Simulation summary

crystal; space group; system; experiment; method; volume [A^3/atom]
Ti₂PtPdGa₂; P6̄m2; at 4 GPa; -; r2SCAN-L; 15.0
WGeSi; C2/c; -; -; optB88-vdW; 14.8
ordered CuIn₀.₅Ga₀.₅TeSe; Fmm2; -; -; r2SCAN+rVV10; 25.5
BaLiP; P6₃/mmc; -; -; r2SCAN+rVV10; 25.4
AuSnAs; R3m; -; -; DFT-r2SCAN; 29.4
tungsten trioxide (WO₃); P2₁/c; -; WO3 (P4/nmm): volume = 13.83 Å³/atom (diffraction); DFT (LDA); 12.5
Ba₃Ti₂S₇; I4/mmm; at 0.5 GPa; -; HISS; 23.6
Cd6S3Se2Te; P31m; -; -; DFT-r2SCAN; 28.0
VAu; P4/nmm; at 8 GPa; -; DFT-PBEsol; 14.5
MnZn₃Te₄; P4̄2m; -1.6% biaxial strain in the (110) plane; -; PET-OMat-S+D3(BJ) (machine-learned potential); 28.2
Ga2B2AsSb3; R3m; -; -; DFT (LDA); 21.1
antiperovskite Sr₃PbO; -; +2% biaxial strain in the (110) plane; unstrained Sr3PbO (Pm-3m): volume = 27.32 Å³/atom (diffraction); DFT-r2SCAN; 28.5
LuH2Se2Cl; P21/m; -; -; DFT-HSE06; 21.5
ordered Sn₀.₅Ge₀.₅Te; Pm; -; -; vdW-DF3-opt2; 32.7
aluminum arsenide (AlAs); -; -3% uniaxial strain along [110]; unstrained AlAs (F-43m): volume = 22.67 Å³/atom (diffraction); DFT-r2SCAN; 22.5
Na₂SrO₂; P3̄m1; -; -; PBEsol+D3; 14.6
WMoTiC₃; P6̄; -; -; DFT-PBEsol; 10.3
zinc gallate spinel; -; at 1.5 GPa; -; DFT-PBEsol; 10.3
Mg5NbO6; C2/m; -; -; AM05; 10.0
ordered ZnS₀.₂₅Te₀.₇₅; R3m; -; -; DFT-PBEsol; 25.7
PbGeP2; I-42d; -; -; DFT-r2SCAN; 24.0
Mg2AgPtSb2; P-4m2; -; -; PET-OMAD-S (machine-learned potential); 21.6
InGaN2; P3m1; at 6 GPa; -; GFN1-xTB (tight binding); 14.1
dicobalt carbide (Co₂C); Pnnm; +1.2% uniaxial strain along [100]; unstrained Co2C (Pnnm): volume = 9.38 Å³/atom (diffraction); DFT-PBEsol; 8.8
ordered AuIn₀.₅Ga₀.₅SeTe; C2; -; -; PET-OMat-S (machine-learned potential); 29.9
L12 FePd₃; -; +4.5% biaxial strain in the (110) plane; -; DFT-HSE06; 15.3
antiperovskite La₃InO; -; +0.75% uniaxial strain along [110]; -; r2SCAN+D4; 26.2
beryllium oxide (BeO); F4̄3m; at 4 GPa; BeO (P63mc) at ambient pressure: volume = 6.90 Å³/atom (diffraction); DFT-PBEsol; 6.7
Li₆NI₃; P3̄m1; -; -; DFT-PBEsol; 19.3
ordered Zn₀.₅Hg₀.₅S; Pmn2₁; -; -; Stillinger-Weber (force field); 24.6
SrRuRhSi₂; I4̄m2; -; -; AM05; 17.6
CdPtNiPb; F4̄3m; -; -; N12-SX; 17.5